{"compound": "NiCuAl2", "space_group": "P2/m", "system": "under biaxial strain of -0.5% in the (001) plane", "method": "PET-OMat-S (machine-learned potential)", "mean atomic volume [A^3/atom]": 13}
{"compound": "AgAlS2", "space_group": "P3m1", "system": "+1% uniaxial strain along [1-100]", "method": "GGA-PBEsol", "mean atomic volume [A^3/atom]": 18, "measured": "unstrained AgAlS2 (P3m1): volume 18.14 Å³/atom (diffraction)"}
{"compound": "Ag2CO3", "space_group": "C2/m", "method": "GGA-PBE", "mean atomic volume [A^3/atom]": 14, "measured": "Ag2CO3 (P21/m): volume 12.57 Å³/atom (diffraction)"}
{"compound": "B2 ScAg", "method": "GGA-PBE", "mean atomic volume [A^3/atom]": 20, "measured": "volume 19.86 Å³/atom (diffraction)"}
{"compound": "Ta6CN2", "space_group": "P312", "method": "GGA-PBEsol", "mean atomic volume [A^3/atom]": 13}
{"compound": "Fe4Ni", "space_group": "Fmmm", "method": "GGA-PBEsol", "mean atomic volume [A^3/atom]": 11}
{"compound": "K2BaGeO4", "space_group": "I-4", "method": "GGA-PBEsol", "mean atomic volume [A^3/atom]": 20}
{"compound": "Hf3TiAl2C2", "space_group": "P3m1", "method": "GGA-PBEsol", "mean atomic volume [A^3/atom]": 16}
{"compound": "CoFe", "space_group": "I41/amd", "method": "PET-OMat-S (machine-learned potential)", "mean atomic volume [A^3/atom]": 11, "measured": "CoFe (Pm-3m): volume 11.66 Å³/atom (diffraction)"}
{"compound": "zincblende GaSb", "space_group": "F-43m", "system": "P = 2 GPa", "method": "PET-OMAD-S (machine-learned potential)", "mean atomic volume [A^3/atom]": 27}
{"compound": "YSc2AlN4", "space_group": "I4/mmm", "system": "+2% uniaxial strain along [100]", "method": "PET-OMat-S (machine-learned potential)", "mean atomic volume [A^3/atom]": 12}
{"compound": "Ti2N2ClBr", "space_group": "Pmm2", "system": "under biaxial strain of +1.5% in the (001) plane", "method": "DFT-LDA", "mean atomic volume [A^3/atom]": 17}